Formula & Space group & Case & lab value & Functional & Remark & Result \\
\hline
rhombohedral Na$_2$CrO$_4$ & R$\bar{3}$ & - & Na2CrO4 (Cmcm): volume = 13.84 Å³/atom (diffraction) & LDA & - & volume 14.0 Å³/atom \\
Sc2MnIr2NiAl2 & P-4m2 & - & - & PET-OMat-S (machine-learned potential) & - & elastic constant C44 83.53 GPa; Poisson's ratio (Hill average) 0.361; longitudinal speed of sound in a polycrystal 4.632 km/s; transverse speed of sound in a polycrystal 2.159 km/s; elastic Debye temperature 293.3 K \\
Ti5Al4 & P63/mcm & on the lattice of Zr5Al4 & - & HSE06 & doubtful & net moment 0.41 μB/atom \\
monoclinic La$_4$Bi$_3$Te & P2/c & -1% biaxial strain in the (100) plane & - & PBEsol & - & calculated band gap 0.00 eV \\
PdAu2Al4 & R-3m & - & - & PBEsol & - & volume 17.7 Å³/atom \\
delta-TaN & Fm$\bar{3}$m & - & band gap = 0 eV (NaCl type, a metal, no gap) & PBEsol & - & calculated band gap 0.00 eV \\
B19 WIr & Pmma & +2.4% uniaxial strain along [001], other dimensions held & - & OFR2 & doubtful & mean Fermi velocity 5.138 10⁵ m/s \\
trigonal Ta$_3$W$_2$CN$_4$ & P3m1 & - & - & PBEsol & - & density of states within about 0.2 eV of the Fermi level 0.233 states/eV per atom \\
cubic Ti$_3$GaC & Pm$\bar{3}$m & - & - & r2SCAN & - & density of states within about 0.2 eV of the Fermi level 0.574 states/eV per atom; shear modulus (Hill average) 105.1 GPa; Young's modulus (Hill average) 259.9 GPa; elastic constant C11 348.1 GPa; elastic constant C12 72.33 GPa; elastic constant C44 87.54 GPa \\
tetragonal NbCo$_4$Ti$_5$ & P4/mmm & - & - & PBEsol & - & volume 13.4 Å³/atom \\
rhombohedral Bi$_3$InS$_6$ & R3m & at 0.5 GPa & - & rev-vdW-DF2 & - & volume 24.9 Å³/atom \\
Cu3Mg & Pm-3m & - & - & PBEsol & - & density of states within about 0.2 eV of the Fermi level 0.310 states/eV per atom; shear modulus (Hill average) 46.02 GPa; Young's modulus (Hill average) 121.5 GPa; elastic constant C11 143.2 GPa; elastic constant C12 97.31 GPa; elastic constant C44 73.16 GPa \\
cubic GaCdBi$_2$ & Fm$\bar{3}$m & - & - & HSE06 & doubtful & density of states within about 0.2 eV of the Fermi level 0.414 states/eV per atom; mean Fermi velocity 10.72 10⁵ m/s \\
orthorhombic ZrGe & Pnma & - & - & LAK & - & density of states within about 0.2 eV of the Fermi level 0.215 states/eV per atom \\
tetragonal Y$_2$Hg$_2$In & P4/mbm & - & - & r2SCAN & - & density of states within about 0.2 eV of the Fermi level 0.572 states/eV per atom \\
hexagonal Ti$_2$SnP & P6$_3$/mmc & - & - & r2SCAN & - & volume 18.0 Å³/atom \\